First-principles data

HSEsol predicts that CaZn2As2 (space group #164) has a calculated E_gap of 1.23 eV. DFT (r2SCAN) predicts that NaHgTlBi (space group #47) has a calculated E_gap of 0.00 eV. hybrid DFT (HSE06) predicts that RbCu3O4 (space group #123) has a calculated E_gap of 2.28 eV. r2SCAN+D4 gives AgLaOS (space group #129) a calculated E_gap of 1.80 eV. hybrid DFT (HSE06) gives K2Mn3SnAs4 (space group #8) a calculated E_gap of 0.68 eV. DFT (r2SCAN) gives CsYCdSe3 (space group #63) a calculated E_gap of 2.69 eV. As measured, it has an optical gap of 2.54 eV (for light along the 11.1 Å axis, at an unstated temperature, by optical absorption, on a single crystal). hybrid DFT (HSE06) predicts that CaAl2Te4 (space group #97) has a calculated E_gap of 2.05 eV. DFT (r2SCAN) gives TiNbC2 (space group #194) a calculated E_gap of 0.00 eV. hybrid DFT (HSE06) gives CdZnB2O5 (space group #7) a calculated E_gap of 4.18 eV. r2SCAN+rVV10 gives Cu2Hg(CN)4 (space group #1) a calculated E_gap of 2.30 eV. hybrid DFT (HSE06) gives CsI4 (space group I4/mmm) a calculated E_gap of 1.27 eV. r2SCAN+U gives VWO4 (space group C2/m) a calculated E_gap of 0.94 eV. hybrid DFT (HSE06) predicts that Pb2OI2 (space group #11) has a calculated E_gap of 1.68 eV. DD-r2SCANH with spin-orbit coupling predicts that bismuthinite (Bi2S3) (space group #62) has a calculated E_gap of 1.58 eV. In the lab, Bi2S3 (Pnma) shows a band gap of 1.3 eV (298 K). DFT (r2SCAN) gives BaLaCu4O8 (space group #71) a calculated E_gap of 0.00 eV. hybrid DFT (HSE06) predicts that Hg3Au2S4 (space group #121) has a calculated E_gap of 0.96 eV. hybrid DFT (HSE06) gives Rb2ScInCl6 (space group #225) a calculated E_gap of 3.29 eV. DFT (PBE) gives CrS2 (space group P2/c) a calculated E_gap of 0.08 eV. hybrid DFT (HSE06) predicts that Cs2PtICl3 (space group #38) has a calculated E_gap of 3.07 eV. r2SCAN+rVV10 gives RaSr2Cl6 (space group #71) a calculated E_gap of 5.72 eV. an optimally tuned hybrid with spin-orbit coupling gives BaSrHg2O4 (space group R-3m) a calculated E_gap of 4.90 eV. hybrid DFT (HSE06) gives layered perovskite K2NiF4 a calculated E_gap of 6.37 eV. GW (G0W0@HSE06) predicts that Ge2SeS3 (space group #5) (start: HSE06) has a calculated E_gap of 4.03 eV. hybrid DFT (HSE06) gives ScPaF8 (space group P4/mcc) a calculated E_gap of 6.06 eV. hybrid DFT (HSE06) gives CsAlO2 (space group #227) a calculated E_gap of 6.14 eV. DFT (r2SCAN) gives Cs2CO3 (space group #194) a calculated E_gap of 3.79 eV. r2SCAN+U gives Li2NiO2F (space group #71) a calculated E_gap of 1.25 eV. DFT (PBE) gives RbMnO4 (space group I41/a) a calculated E_gap of 2.01 eV. hybrid DFT (HSE06) gives RbZnSb (space group #194) a calculated E_gap of 1.18 eV. hybrid DFT (HSE06) gives Li3AlS3 (space group #20) a calculated E_gap of 4.37 eV. DFT (r2SCAN) gives Y3Co13B2 (space group #191) a calculated E_gap of 0.00 eV. HSEsol gives Cs3Se2Cl (space group #189) a calculated E_gap of 1.98 eV.